The (010) surface plane of cotunnite (Cl2Pb) (Pnma) (d_slab = 9.0 Å) was studied in WC, where its IP equals 7.12 eV. Within PBEsol, a neutral Pa vacancy in YPaO4 (I41/amd) (24-atom cell) is found to have a total spin moment per cell of 4.999 μ_B and a largest local magnetic moment (spin contribution) of 0.532 μ_B. When GeS (orthorhombic layered, Pnma) is measured, the ionisation energy is 5.74 eV (XPS). Within LDA, a nanosheet of alpha-GeS (1 ML) is found to have an IP of 4.73 eV. Within PBE, N2NbTa (C2) (remark: doubtful) is found to have an average electron effective mass of 0.48 m0. Measurements on AsBaFZn (P4/nmm) find a = 4.235, c = 9.543 Å (powder XRD). AsBaFZn (P4/nmm) was studied in r2SCAN, where its unit-cell edge length a equals 4.235 Å and its cell parameter along the c axis equals 9.559 Å. Within r2SCAN, Au3Ni3Sn2 (R-3m) is found to have a density of states within about 0.4 eV of the Fermi energy of 0.455 states/eV per atom. A neutral Hf_{Nb} center (site 2 of 2) in Hf3N8Nb4Zr (P-6m2) (simulation box of 32 atoms) was studied in r2SCAN, where its density of states within about 0.4 eV of the Fermi energy equals 0.352 states/eV per atom. Ge3C (P3m1) was studied in PET-OMat-S (machine-learned potential), where its volume equals 17.6 Å^3/atom. The (010) surface plane of NiPdSi2 (Pmc2_1) (d_slab = 11.9 Å) was studied in PBEsol (remark: doubtful: it includes the strain energy of another functional's geometry), where its γ_surf equals 2.12 J m⁻². A neutral H_{i} center in MoSe4W (P-6m2) (24-atom supercell, elemental reference states) was studied in SevenNet-0 (machine-learned potential) (remark: doubtful: it includes the strain energy of another functional's geometry), where its defect formation energy equals 1.17 eV. Within PBE, Pb substituting for Nb in NbWMo (P3m1) (1 in 9) (remark: doubtful: it includes the strain energy of another functional's geometry) is found to have a ΔE_sub of 3.06 eV. In experiments on Sb2O4 (phase not stated), the formation enthalpy is -213 kcal/mol (298 K). Within PBE+rVV10L, clinocervantite (O2Sb) (remark: doubtful: it includes the strain energy of another functional's geometry) is found to have a formation energy from the elements of -1.45 eV atom⁻¹.